C2H11N9O8 (Cc): theory against experiment

### Volume
| source | value | notes |
|---|---|---|
| lab | 9.11 Å³/atom | 100 K, diffraction |
| r2SCAN+rVV10 | 8.66 Å³/atom | calculated |